First-principles data

hcp Ru (P63/mmc) / sX-LDA / theoretical band-gap energy 0.00 eV; vs observed: band gap = 0 eV (a metal, no gap)
orthorhombic Ti₂Tl₃ (Fdd2) / r2SCAN meta-GGA / theoretical band-gap energy 0.00 eV
monoclinic Si₂GeC₃ (Cm), ε_biax = +1.6% in the (100) plane, all other strains zero / r2SCAN meta-GGA / theoretical band-gap energy 2.01 eV
rhombohedral MnPd₂Al₄ (R-3m), with the lattice vectors of MnNi₂Al₄ / DFT (PBEsol) / theoretical band-gap energy 0.00 eV
FeIr4In3 (P4/mmm), +1.2% biaxial strain in the (001) plane / r2SCAN meta-GGA / theoretical band-gap energy 0.00 eV
orthorhombic Re₅Fe (Cmmm), with the lattice vectors of Mn₅Fe / HSE12s / theoretical band-gap energy 0.00 eV
tetragonal ordered AgCl₀.₅I₀.₂₅Br₀.₂₅ (I-4) / HSE06 hybrid DFT / theoretical band-gap energy 2.58 eV
B19 TiPt (Pmma), +4.5% strain along [010], no Poisson relaxation / SG4 / theoretical band-gap energy 0.00 eV
GaB₃N₂P₂, 2D sheet / GW (G0W0@r2SCAN) / theoretical band-gap energy 3.30 eV
VCuTe2 (P21/m), spins parallel / DFT (PBEsol) / theoretical band-gap energy 0.00 eV
tetragonal Cs₂UO₄ (I4/mmm) / PBE0+SOC / theoretical band-gap energy 3.80 eV
tetragonal NaCdPS₄ (I-4) / DFT (PBEsol) / theoretical band-gap energy 2.76 eV